Computed values

monoclinic YVF5 (C2/c) / r2SCAN+U / volume per atom: 15.1 Å3/atom
rhombohedral TlNi2IrO6 (R3) / r2SCAN+U / volume per atom: 11.2 Å3/atom
hexagonal ordered Ti2Ga0.5Al0.5C (P-6m2) / DFT-r2SCAN / volume per atom: 13.7 Å3/atom
triclinic C20H18O (P-1) / r2SCAN+rVV10 / volume per atom: 8.6 Å3/atom
β-PdCl2 (R-3) / r2SCAN+rVV10 / volume per atom: 22.8 Å3/atom [observed: PdCl2 (Pnnm): volume = 23.33 Å³/atom (diffraction)]
orthorhombic TaMnGa (Imma) / DFT-r2SCAN / volume per atom: 14.9 Å3/atom
orthorhombic TiCoNiCu (Pmmm) / DFT-r2SCAN / volume per atom: 11.6 Å3/atom
orthorhombic ordered SrGa2.5Al1.5 (Ibam) / DFT-r2SCAN / volume per atom: 21.3 Å3/atom
Cs2Ca2Si3O9 (Pc) / DFT-r2SCAN / volume per atom: 16.7 Å3/atom
Hg3PaCl6 (C2/m) / r2SCAN+rVV10 / volume per atom: 31.8 Å3/atom
monoclinic C14H12CuN4O4 (P21/c) / r2SCAN+rVV10 / volume per atom: 9.5 Å3/atom
hexagonal LaPt2In3 (P6/mmm) / DFT-r2SCAN / volume per atom: 22.2 Å3/atom
LaTa2Co9 (R-3m) / DFT-r2SCAN / volume per atom: 13.4 Å3/atom
monoclinic Sr2TaNiS5 (P21) / DFT-r2SCAN / volume per atom: 21.5 Å3/atom
tetragonal Ba2PdAu3Sn4 (P-4m2) / DFT-r2SCAN / volume per atom: 25.9 Å3/atom
tetragonal Li6FeN4 (P42/nmc) / DFT-r2SCAN / volume per atom: 9.0 Å3/atom
SrInSi (C2/m) / DFT-r2SCAN / volume per atom: 26.4 Å3/atom
tetragonal CaMg6NiO8 (P4/mmm) / r2SCAN+U / volume per atom: 9.9 Å3/atom
monoclinic RuBrCl3 (C2/m) / r2SCAN+rVV10 / volume per atom: 24.1 Å3/atom
tetragonal SrIrZnGa2 (P4/mmm) / DFT-r2SCAN / volume per atom: 22.1 Å3/atom
trigonal Ba2NiFe10Sn2O22 (P-3m1) / r2SCAN+U / volume per atom: 11.8 Å3/atom
hexagonal Nb4InC2Sb (P-6m2) / DFT-r2SCAN / volume per atom: 15.9 Å3/atom
tetragonal ZrTiPdAu (P4mm) / DFT-r2SCAN / volume per atom: 17.8 Å3/atom
Ba2B6O9(OH)4 (P21) / DFT-r2SCAN / volume per atom: 9.9 Å3/atom [observed: volume = 9.86 Å³/atom (296 K, diffraction)]